Computed values

## PtSe6V2 in C2/m, spins alternating (010) planes
r²SCAN+D3(BJ) results
volume per atom: 21 Å³ per atom

## HfSiO4 in Cmmm
AM05 results
volume per atom: 10 Å³ per atom
measured: HfSiO4 (I41/amd): volume 10.73 Å³/atom (diffraction)

## BiCs2S4Y in P2/m
r²SCAN results
volume per atom: 30 Å³ per atom

## SiV in P2_13
PET-OMAD-S (machine-learned potential) results
volume per atom: 13 Å³ per atom

## CoScZn in Imma
GGA-PBEsol results
volume per atom: 14 Å³ per atom

## As2BeSi in Amm2
HSEsol results
volume per atom: 19 Å³ per atom

## W4S4Te3Se in Cm, -1.6% uniaxial strain along [010]
PET-MAD-S 1.6+D3(BJ) (machine-learned potential) results
volume per atom: 21 Å³ per atom

## AsGaInP in P222_1
MACE-MPA-0 (machine-learned potential) results
volume per atom: 25 Å³ per atom